Computed values

Compound & Symmetry & System & Functional & Remark & Result & measured \\
\hline
kesterite-type copper zinc germanium selenide & - & Mn(Cu) center (site 1 of 2), x_Mn = 25% & HSEsol & doubtful: the moment doesn't fit the electron count, so bands are partly filled on this k-mesh & calculated width of the largest electronic gap close to E_F 0.294 eV; calculated HOMO-LUMO energy gap ΔE_HL 0.000 eV; cell spin magnetic moment 4.332 Bohr magnetons; max. atomic spin moment m_s 4.065 Bohr magnetons & undoped Cu2ZnGeSe4 (I-4): band gap = 1.38 eV (powder, diffuse reflectance) \\
Ta5Nb & No. 10 & (100) surface, 11.3 Å thin film & PBEsol & - & mean nearest-neighbour distance 2.707 angstrom; vertical distance between the film's topmost and bottommost nuclei 9.683 angstrom; smallest interatomic separation 2.574 angstrom & - \\